Calculated properties

formula & symmetry & method & remark & result & lab value \\
\hline
Cs4Mg2MoP4 & P-42m, tetragonal & r²SCAN & - & formation energy -0.55 eV atom⁻¹ & - \\
HNbSe2 & P63/mmc, hexagonal & vdW-DF-cx & - & average volume per atom 16.7 A^3/atom & - \\
OSn & Cmce, orthorhombic & HSE & - & calculated smallest direct gap 2.50 eV & OSn (P4/nmm): smallest direct gap = 2.27 eV \\
Ag3SI & Pmc21 & rev-vdW-DF2 & - & net spin moment 0.00 μ_B/atom & - \\
RbCuHfTe3 & P21/m & HSE & - & calculated smallest direct gap 0.64 eV & - \\
CsO8P2Ru & P-3m1, trigonal & r²SCAN & - & calculated smallest direct gap 0.83 eV & - \\
BrNNb & Pmmn, orthorhombic & r²SCAN & - & net spin moment 0.00 μ_B/atom & - \\
Bi2O2S & I4/mmm & r²SCAN & - & theoretical density 9.03 g/cm^3; E_hull (compound itself excluded from the hull) -25 meV per atom; E_coh 3.68 eV atom⁻¹ & - \\
ordered Cs0.5K0.5MgF3 & Fm-3m, cubic & HSE & - & calculated bandgap 8.81 eV & - \\
Cl6CuPd2 & P-1, triclinic & r²SCAN+rVV10 & - & maximum local magnetic moment 0.57 μB; μ_0M 0.00 T; FM stabilisation energy against the most favourable competing order -2.5 meV per magnetic atom & - \\
AcCuP & P63/mmc, hexagonal & r²SCAN & - & maximum local magnetic moment 0.13 μB; μ_0M 0.09 T; absolute value of the spin polarization at E_F 21 %; FM stabilisation energy against the most favourable competing order 7 meV per magnetic atom & - \\
Cr2H4Ti & I4/mmm, tetragonal & r²SCAN & - & theoretical density 4.67 g/cm^3; E_hull (compound itself excluded from the hull) 36 meV per atom; E_coh 3.20 eV atom⁻¹; density of states at the Fermi level 0.34 per eV per atom & - \\
Cs2F6V & P63mc, hexagonal & r²SCAN+rVV10 & - & formation energy -3.29 eV atom⁻¹ & - \\
CrLi2O3 & C2/m, monoclinic & r²SCAN+U & - & net spin moment 0.00 μ_B/atom & - \\
BaCr5Se8 & C2/m, monoclinic & GGA-PBE & - & formation energy -0.71 eV atom⁻¹ & - \\
NiAs-type IrSn & P63/mmc & GGA-PBE & - & formation energy -0.20 eV atom⁻¹ & - \\
AsSc2Se2Tl & P-3m1, trigonal & rev-vdW-DF2 & - & average volume per atom 23.8 A^3/atom & - \\
Th2CuGa6 & Fm-3m & r²SCAN & - & compression modulus 96 GPa & - \\
FSi & P-3m1, trigonal & r²SCAN+rVV10 & - & net spin moment 0.00 μ_B/atom & - \\
BaBiCeKO6 & F-43m, cubic & r²SCAN & - & net spin moment 0.00 μ_B/atom & - \\
Gd2SnSe4 & Fdd2 & r²SCAN & - & maximum local magnetic moment 6.99 μB; μ_0M 0.00 T; FM stabilisation energy against the most favourable competing order -2 meV per magnetic atom & - \\
CaInIr & Pnma, orthorhombic & r²SCAN & - & net spin moment 0.00 μ_B/atom & - \\
K5TlO4 & Pmmn & r²SCAN & the crystal is unstable & O2 release energy 3.91 eV per molecule & - \\
AuLuO2 & R-3m, rhombohedral & DD-r²SCANH with spin-orbit coupling & - & calculated bandgap 3.75 eV & - \\
AuLuY & Pnma, orthorhombic & r²SCAN & - & net spin moment 0.00 μ_B/atom & - \\
Hf2Zr & Immm, orthorhombic & r²SCAN & - & formation energy 0.00 eV atom⁻¹ & - \\
Rb2Te3 & Pmmn, orthorhombic & r²SCAN & - & formation energy -0.87 eV atom⁻¹ & - \\
BaRh5Sb3 & Cmcm, orthorhombic & r²SCAN & - & net spin moment 0.00 μ_B/atom & - \\
Cl3Ir2RhTe3 & C2/m, monoclinic & HSE & - & calculated bandgap 1.68 eV & - \\
LuO4Tl2Y & P3m1, trigonal & r²SCAN+rVV10 & - & formation energy -2.67 eV atom⁻¹ & - \\
BiClS & P21/m, monoclinic & r²SCAN+rVV10 & - & formation energy -0.82 eV atom⁻¹ & BiClS (Pnma): formation enthalpy = -208 kJ/mol (give or take 0.023, at 298 K, from decomposition pressures) \\
La10Bi5I2 & Cm & r²SCAN & - & theoretical density 7.86 g/cm^3; E_hull (compound itself excluded from the hull) 28 meV per atom; E_coh 4.21 eV atom⁻¹; density of states at the Fermi level 0.68 per eV per atom & - \\